{"compound": "BiOBr", "space_group": "Pnma", "system": "+2.25% biaxial strain in the (001) plane, other dimensions held", "method": "PBEsol", "lowest Γ-point phonon frequency excluding acoustic modes (imaginary reported as negative) [cm⁻¹]": 31.83, "average ε_∞": 6.476, "n_∞ (orientational average)": 2.545, "experiment": "BiOBr (layered BiOBr, P4/nmm): refractive index = 2.2 (nanostructure, at 1550 nm, in the basal plane, spectral ellipsometry)"}
{"compound": "ordered Sn0.75Ge0.25O2", "space_group": "Immm", "method": "rigid-ion Morse (force field)", "total energy with respect to the Pmm2-ordered phase [meV per atom]": -4.738}
{"compound": "CdZn2S3", "space_group": "P3m1", "method": "PBEsol", "electron effective mass m* [mₑ]": 0.15}
{"compound": "Ga2SiTe", "space_group": "P3m1", "system": "(0001) biaxial strain, ε = +1%", "method": "PBE+D3(BJ)", "out-of-plane strain normal to (0001) [%]": -0.322}
{"compound": "Li3S5SeV3", "space_group": "Cm", "system": "(001) biaxial strain, ε = -1.5%", "method": "PBEsol", "calculated band gap [eV]": 0.00}
{"compound": "ordered NbAs0.75P0.25", "space_group": "P1", "system": "ordered, space group P1, 50% unlike pairs", "method": "r2SCAN", "total energy with respect to the Cm-ordered phase [meV per atom]": 5.095}
{"compound": "Cr2NaS4", "space_group": "P2/m", "method": "PBE", "DOS within ~0.2 eV of E_F [states/eV per atom]": 0.698, "spin polarization P close to the Fermi level [%]": 97.61, "largest atomic spin magnetic moment [Bohr magnetons]": 2.681}
{"compound": "CoCu5Sn6", "space_group": "R-3", "system": "(0001) biaxial strain, ε = +1.5%", "method": "PBE", "out-of-plane strain normal to (0001) [%]": -1.158}
{"compound": "CoCsNb2O7", "space_group": "Pmc21", "method": "PBE+U", "largest atomic spin magnetic moment [Bohr magnetons]": 3.000}
{"compound": "N4NbO4Ta3", "space_group": "Cm", "method": "PBEsol", "remark": "doubtful", "electron effective mass m* [mₑ]": 0.90}
{"compound": "CrMoS2Se2", "space_group": "P3m1", "system": "+2.4% (0001) biaxial strain, out-of-plane dimension fixed", "method": "rev-vdW-DF2", "average nearest-neighbor distance ⟨d_NN⟩ [Å]": 2.419, "shortest Mo–X distance (X in the first shell) [Å]": 2.422, "longest Mo–neighbour distance in the first coordination sphere [Å]": 2.540}
{"compound": "IrRu3", "space_group": "Pmm2", "system": "(001) biaxial strain, ε = +4.5%", "method": "PBE", "cell volume per atom [Å³ per atom]": 14.8}
{"compound": "Nb2Si4TiZr", "space_group": "Pmm2", "method": "PBEsol", "remark": "doubtful: the k-mesh, or the interpolation on it, may be too coarse", "DOS within ~0.2 eV of E_F [states/eV per atom]": 0.486}
{"compound": "AlSe3Y", "space_group": "Imma", "method": "PBE", "remark": "doubtful: it includes the strain energy of another functional's geometry", "formation enthalpy [eV per atom]": -1.19}
{"compound": "GaP", "space_group": "R-3m", "method": "PET-OMat-S+D3(BJ) (machine-learned potential)", "formation enthalpy [eV per atom]": -0.27, "experiment": "GaP (F-43m): formation enthalpy = -103.2 kJ/mol (298 K, tin solution calorimetry)"}
{"compound": "CdMg3Te6Zn2", "space_group": "P3m1", "method": "PBE", "c13 [GPa]": 23.38, "c33 [GPa]": 66.11, "c44 [GPa]": 12.25, "ν (Hill average)": 0.324, "polycrystalline longitudinal sound velocity [km/s]": 3.522, "transverse acoustic velocity v_T in polycrystalline form [km/s]": 1.798}